First-principles data

Q: What does DFT (r2SCAN) give for Y2MgIr2 [No. 71]?
A: The V/N is 20.9 Å3/atom.

Task: estimate the DFT (r2SCAN) result for ScZrAu2 [Pm].
Answer: shear modulus 32 GPa and elastic modulus 89 GPa

Task: estimate the DFT (LDA) result for a Sc2Au(101) slab [No. 62].
Answer: surface formation energy 1.59 J m-2

Q: What does DFT (r2SCAN) give for Mg26FeO27 [No. 225]?
A: The density is 3.72 g cm⁻³, the energy relative to the most stable decomposition products is 11 meV atom⁻¹ and the cohesive energy of the solid is 5.24 eV atom⁻¹.

Task: estimate the r2SCAN+rVV10 result for a Zn3Al(112) slab [No. 139].
Answer: surface formation energy 0.79 J m-2

Experimentally, Zn3Ta2O8 (C2/c) has a volume of 12.26 Å³/atom (diffraction).
Q: What does DFT (r2SCAN) give for Zn3Ta2O8 [No. 15]?
A: The V/N is 12.3 Å3/atom.

Task: estimate the DFT (r2SCAN) result for Ga27As26S [No. 216].
Answer: formation enthalpy -0.44 eV atom⁻¹

In experiments on Li3PO4 (Pnma), the optical gap is 8.16 eV (single crystal, 293 K, optical absorption edge at K = 100 cm-1).
Q: What does DFT (r2SCAN) give for beta-trilithium phosphate?
A: The theoretical energy band gap is 6.83 eV.

Q: What does r2SCAN+rVV10 give for La2SbTe [No. 123]?
A: The V/N is 34.2 Å3/atom.

Task: estimate the the study of a defect (r2SCAN+rVV10, against HSE06's band edges) result for an interstitial Ar atom (Ar_i) in beta-vanadia.
Answer: defect formation energy (DFE) with E_F at the center of the band gap, under defect-favoring growth conditions 3.86 eV

Task: estimate the DFT (r2SCAN) result for a neutral missing O atom (VO) in tantalum borate [No. 141] (O-rich).
Answer: energy of formation 6.06 eV

Q: What does r2SCAN+rVV10 give for a SrCo2Ge2(001) slab [No. 139]?
A: The surface formation energy is 1.24 J m-2.